| compound | symmetry | functional | atomic volume [A^3/atom] | observed |
|---|---|---|---|---|
| rhombohedral CoPrO₃ | R3̄c | r2SCAN+U | 11.0 | CoPrO3 (Pm-3m): volume = 10.80 Å³/atom (diffraction) |
| monoclinic WTaAuTe₅ | P2/m | r2SCAN+rVV10 | 27.3 | - |
| orthorhombic Al₂BaGe | Pmmn | r²SCAN | 24.9 | - |
| monoclinic SrGePN₃ | P2₁ | r²SCAN | 13.9 | - |
| monoclinic Mo₂Mg₆O₉ | C2/m | r2SCAN+U | 10.2 | - |
| tetragonal AuPd₂Mn₅ | P4/mmm | r²SCAN | 15.2 | - |
| Ti4Fe3Rh4Sn4 | P-43m | r²SCAN | 15.9 | - |
| 1T-TiSe₂ | - | r2SCAN+D4 | 22.3 | volume = 21.80 Å³/atom (diffraction) |
| monoclinic In₃Sr₂N₂ | P2/m | r²SCAN | 21.1 | - |
| V4MnFe2 | I4/mmm | r²SCAN | 13.0 | - |
| LaCr2Fe2Al8 | Fmmm | r²SCAN | 16.1 | - |
| cubic IrMgLiH₆ | P4̄3m | r²SCAN | 8.1 | - |
| tetragonal SrSiN₂ | I4̄2d | r²SCAN | 13.1 | SrSiN2 (P21/c): volume = 13.81 Å³/atom (diffraction) |
| monoclinic ZrFe₂S₇ | Cm | r2SCAN+rVV10 | 20.2 | - |
| monoclinic Fe₂₂Zn₇O₄₀ | Cm | r2SCAN+U | 10.9 | - |
| orthorhombic Ce₂Cl₄F | Ama2 | r2SCAN+U | 27.6 | - |